Calculated properties

Au2CuGe3 (P-3m1), with the lattice vectors of Au2CuSn3 / PBE / density of states within about 0.4 eV of the Fermi energy: 0.441 states/eV per atom
L11 CoPt, at 12 gigapascals / PBE / lattice parameter a: 2.663 angstrom / cell parameter along the c axis: 12.68 angstrom / crystallographic density D_x: 16.25 g/cm3 / average distance from each atom to its closest neighbor: 2.613 angstrom / ⟨d_NN⟩ (Pt site, 12-fold coordination): 2.638 angstrom [experiment: CoPt (P4/mmm) at ambient pressure: density 15.7 g/cm³ (permanent-magnet alloy, 76.7 wt% Pt)]
CuCrO2 (C2/m), at 20 GPa / mBJ / largest atomic spin magnetic moment: 2.634 μ_B [experiment: CuCrO2 (R-3m) at ambient pressure: ordered moment 2.8 μB (single crystal, for Cr, 5 K, neutron diffraction)]
WAs2 (tungsten diarsenide) (I4/mmm) / MACE-MPA-0 (machine-learned potential) / lowest q = 0 optical phonon frequency ν_opt (minus sign if imaginary): 112.0 cm^-1
Al6AsP2Sb3 (Cm), uniaxial strain ∥ [001]: +1.6% / PBE / V/N: 25.9 Å3/atom
Cd2ZnCl6, 2D sheet, in-plane strain: +3.6%, biaxial / SevenNet-0 (machine-learned potential) / lowest q = 0 optical phonon frequency ν_opt (minus sign if imaginary): 41.70 cm^-1
ordered CdS0.5Te0.5 (P-4m2), +1% (110) biaxial strain / PBE / V/N: 31.1 Å3/atom
GeSi2 (Cm) / mBJ / calculated bandgap: 1.08 eV
InBiSb4Se6Te3, 2D sheet, in-plane strain: +1.2%, biaxial / PBEsol / electron band mass: 0.27 m₀
HfTiN (Cmmm), uniaxial strain ∥ [001]: +3.6% / PBEsol / longest Ti–X distance (X = first-shell neighbor): 2.122 angstrom / average transverse strain: -0.763 %
PbO (lead(II) oxide), 2D sheet, uniaxial strain ε_yy = -3%, y in-plane and ⊥ shortest lattice vector / PBEsol / electron affinity: 2.04 eV
FePtNi6 (P4/mmm), +3.38% shear strain between [100] and [001] / r2SCAN / density of states within about 0.2 eV of the Fermi energy: 0.960 states/eV per atom / spin polarization ratio near the Fermi energy: -66.90 % / largest atomic spin magnetic moment: 3.096 μ_B
Ta (Im-3m) / PBE / V/N: 18.3 Å3/atom [experiment: volume 18.06 Å³/atom (diffraction)]
K3Au3Sb2 (R-3m), +1.5% uniaxial strain along [0001], other dimensions held / PET-OMat-S (machine-learned potential) (remark: without LO-TO splitting) / highest optical phonon frequency at Γ: 178 cm^-1
Ga3P2As (Cc), -3% (001) biaxial strain / PBE (remark: doubtful) / electron band mass: 0.08 m₀
NaCuNb2O6 (R3) / SevenNet-l3i5 (machine-learned potential) / V/N: 12.0 Å3/atom
ordered Mg1.5Zn1.5Ga2N4 (C2), with the lattice vectors of Mg3Zn3Al4N8 / PBEsol / electron band mass: 0.15 m₀
Zn3SeTe2 (Imm2) / Stillinger-Weber (force field) / V/N: 26.4 Å3/atom
WO3 (tungsten trioxide) (P4/nmm) / r2SCAN (remark: doubtful) / electron band mass: 0.27 m₀ [experiment: WO3 (P21/c): electron mass 0.9 m_e (298 K, approximate value)]
Mg2GeSiN4 (P21) / PET-OMat-S (machine-learned potential) / K_0: 156 GPa
MoSiC2 (Pm), Pm order with 50% unlike pairs / PBE / V/N: 11.7 Å3/atom
Sc2GeSiO7 (Cm) / PBE / V/N: 12.3 Å3/atom
CuPt (Pm-3m) / rSCAN / density of states within about 0.2 eV of the Fermi energy: 0.943 states/eV per atom / mean Fermi velocity ⟨v_F⟩: 3.276 10⁵ m/s
CoS2O5 (C2/c) / PBE+U / V/N: 13.4 Å3/atom
CuTa (Pm-3m) / EAM (force field) / V/N: 14.5 Å3/atom
Hf2TiNbO8 (P2/m) / SevenNet-l3i5 (machine-learned potential) / lowest q = 0 optical phonon frequency ν_opt (minus sign if imaginary): 20.98 cm^-1
kesterite copper nickel tin sulfide / SevenNet-l3i5 (machine-learned potential) / V/N: 19.4 Å3/atom
K2MgF4 (I4/mmm) / PBE / V/N: 15.5 Å3/atom
Re4STe7 (P3m1) / LDA (remark: doubtful: it includes the strain energy of another functional's geometry) / E_form: 0.21 eV/atom
CoAuAg2 (Pmm2), AFM stacking of FM (100) layers / LDA (remark: doubtful: it includes the strain energy of another functional's geometry) / ΔE vs. the FM-initialized calculation: 92.63 meV per Co atom
Nb2O5 (niobium pentoxide) (I4/mmm), at 5 gigapascals / SevenNet-l3i5 (machine-learned potential) / V/N: 19.0 Å3/atom [experiment: Nb2O5 (C2/c) at ambient pressure: volume 11.91 Å³/atom (diffraction)]
Cs4CoGe2O7 (P-1) / PBE+U / lattice parameter a: 6.752 angstrom / length of lattice vector b: 7.726 angstrom / cell parameter along the c axis: 7.775 angstrom